{"compound": "Nb2Ir2GaBi", "space_group": "I-42d", "system": "on the lattice of Nb2Co2GaBi", "method": "HSE12s", "second-order elastic constant C13 [GPa]": 300.7, "second-order elastic constant C33 [GPa]": 472.6, "second-order elastic constant C44 [GPa]": 107.0, "VRH Poisson's ratio": 0.374, "aggregate compressional wave velocity VP [km s⁻¹]": 5.861, "polycrystalline transverse sound velocity [km s⁻¹]": 2.628}
{"compound": "tetragonal Al4BP5", "space_group": "I-4m2", "method": "r²SCAN", "second-order elastic constant C13 [GPa]": 70.61, "second-order elastic constant C33 [GPa]": 177.6, "second-order elastic constant C44 [GPa]": 71.89, "VRH Poisson's ratio": 0.252, "empirical Vickers hardness estimate [GPa]": 8.905, "aggregate compressional wave velocity VP [km s⁻¹]": 8.540}
{"compound": "hexagonal zirconium disulfide", "space_group": "P63mc", "method": "DFT-LDA", "second-order elastic constant C13 [GPa]": 13.60, "second-order elastic constant C33 [GPa]": 48.65, "second-order elastic constant C44 [GPa]": 7.43, "VRH Poisson's ratio": 0.272}
{"compound": "ZrCd2Sb", "space_group": "I-4m2", "system": "on the lattice of ZrZn2Sb", "method": "GGA-PBEsol", "second-order elastic constant C13 [GPa]": 118.5, "second-order elastic constant C33 [GPa]": 285.9, "second-order elastic constant C44 [GPa]": 82.31, "VRH Poisson's ratio": 0.314}
{"compound": "tetragonal PtPd2Ga", "space_group": "P4/mmm", "method": "r²SCAN", "second-order elastic constant C13 [GPa]": 174.5, "second-order elastic constant C33 [GPa]": 252.6, "second-order elastic constant C44 [GPa]": 81.20, "VRH Poisson's ratio": 0.368, "aggregate compressional wave velocity VP [km s⁻¹]": 4.530, "polycrystalline transverse sound velocity [km s⁻¹]": 2.070}
{"compound": "tetragonal HfIr2Cu", "space_group": "P4/mmm", "method": "GGA-PBEsol", "second-order elastic constant C13 [GPa]": 203.9, "second-order elastic constant C33 [GPa]": 354.4, "second-order elastic constant C44 [GPa]": 135.4, "VRH Poisson's ratio": 0.303, "aggregate compressional wave velocity VP [km s⁻¹]": 4.771, "polycrystalline transverse sound velocity [km s⁻¹]": 2.538}
{"compound": "tetragonal FePt4Zn", "space_group": "P4/mmm", "method": "r²SCAN", "second-order elastic constant C13 [GPa]": 190.8, "second-order elastic constant C33 [GPa]": 290.3, "second-order elastic constant C44 [GPa]": 88.39, "largest local spin magnetic moment μ_spin [μ_B]": 3.377, "atomic orbital magnetic moment (most magnetic element) [μ_B]": 0.045, "VRH Poisson's ratio": 0.352}
{"compound": "tetragonal Sr5Bi2OS", "space_group": "P4/mmm", "method": "r²SCAN", "second-order elastic constant C13 [GPa]": 21.94, "second-order elastic constant C33 [GPa]": 85.54, "second-order elastic constant C44 [GPa]": 25.39, "VRH Poisson's ratio": 0.222, "aggregate compressional wave velocity VP [km s⁻¹]": 3.917, "polycrystalline transverse sound velocity [km s⁻¹]": 2.341}
{"compound": "rhombohedral chromium aluminum carbide", "space_group": "R3m", "method": "HSE", "second-order elastic constant C13 [GPa]": 116.6, "second-order elastic constant C33 [GPa]": 396.0, "second-order elastic constant C44 [GPa]": 165.6, "VRH Poisson's ratio": 0.204, "aggregate compressional wave velocity VP [km s⁻¹]": 8.810, "polycrystalline transverse sound velocity [km s⁻¹]": 5.371, "measured": "Cr2AlC (P63/mmc): Poisson's ratio 0.2, longitudinal speed of sound 7.215 km/s (polycrystal, ultrasonic speeds of sound), transverse speed of sound 4.45 km/s (polycrystal, ultrasonic speeds of sound)"}
{"compound": "Bi2S2Se", "space_group": "R-3m", "method": "r2SCAN+D3(BJ)", "second-order elastic constant C13 [GPa]": 19.23, "second-order elastic constant C33 [GPa]": 36.41, "second-order elastic constant C44 [GPa]": 18.24, "VRH Poisson's ratio": 0.250}
{"compound": "hexagonal NbMoN2", "space_group": "P-6m2", "method": "GGA-PBEsol", "second-order elastic constant C13 [GPa]": 214.9, "second-order elastic constant C33 [GPa]": 759.9, "second-order elastic constant C44 [GPa]": 171.2, "VRH Poisson's ratio": 0.263, "aggregate compressional wave velocity VP [km s⁻¹]": 8.439, "polycrystalline transverse sound velocity [km s⁻¹]": 4.788}
{"compound": "tetragonal HfTiNbGa", "space_group": "P4mm", "method": "r²SCAN", "second-order elastic constant C13 [GPa]": 98.50, "second-order elastic constant C33 [GPa]": 174.8, "second-order elastic constant C44 [GPa]": 71.21, "VRH Poisson's ratio": 0.339}
{"compound": "tetragonal MnCo2Al3", "space_group": "I4/mmm", "method": "GGA-PBEsol", "second-order elastic constant C13 [GPa]": 126.0, "second-order elastic constant C33 [GPa]": 278.6, "second-order elastic constant C44 [GPa]": 138.1, "largest local spin magnetic moment μ_spin [μ_B]": 1.598, "VRH Poisson's ratio": 0.243, "aggregate compressional wave velocity VP [km s⁻¹]": 7.339}
{"compound": "TiVPb2S8", "space_group": "P-3m1", "method": "rVV10", "second-order elastic constant C13 [GPa]": 19.89, "second-order elastic constant C33 [GPa]": 41.16, "second-order elastic constant C44 [GPa]": 5.63, "largest local spin magnetic moment μ_spin [μ_B]": 1.301, "VRH Poisson's ratio": 0.336}
{"compound": "rhombohedral LaYSbAs", "space_group": "R3m", "method": "GGA-PBEsol", "second-order elastic constant C13 [GPa]": 52.37, "second-order elastic constant C33 [GPa]": 103.3, "second-order elastic constant C44 [GPa]": 57.57, "VRH Poisson's ratio": 0.262, "aggregate compressional wave velocity VP [km s⁻¹]": 4.393, "polycrystalline transverse sound velocity [km s⁻¹]": 2.494}
{"compound": "tetragonal strontium indium sulfide", "space_group": "I422", "method": "DFT-LDA", "second-order elastic constant C13 [GPa]": 21.72, "second-order elastic constant C33 [GPa]": 115.9, "second-order elastic constant C44 [GPa]": 19.09, "VRH Poisson's ratio": 0.268, "aggregate compressional wave velocity VP [km s⁻¹]": 4.059, "polycrystalline transverse sound velocity [km s⁻¹]": 2.285}